Simulation summary

hybrid DFT (HSE06) gives IrC2 (Immm) a ΔHf of 1.05 eV per atom.

r2SCAN+D3(BJ) predicts that In3AlN4 (R3m) has a ΔHf of -0.42 eV per atom.

MACE-MPA-0 (machine-learned potential) gives Sn8GeSi (I-4) a ΔHf of 0.05 eV per atom.

PET-OMat-S (machine-learned potential) gives Ga7P4As3 (R3m) a ΔHf of -0.37 eV per atom.

DFT-LDA predicts that CdHgSe2 (Cm) has a ΔHf of -0.36 eV per atom.

hybrid DFT (HSE06) gives MoW2N3 (Cm) (remark: doubtful: it includes the strain energy of another functional's geometry) a ΔHf of -0.11 eV per atom.

PBEsol+D3(BJ) gives wurtzstannite Cu2ZnSnS4 (remark: doubtful: it includes the strain energy of another functional's geometry) a ΔHf of -0.53 eV per atom. Experiment gives Cu2ZnSnS4 (I-4) a formation enthalpy of -467.6 kJ/mol.

r2SCAN+D3(BJ) gives Hf2H4SeS3 (Cm) a ΔHf of -1.06 eV per atom.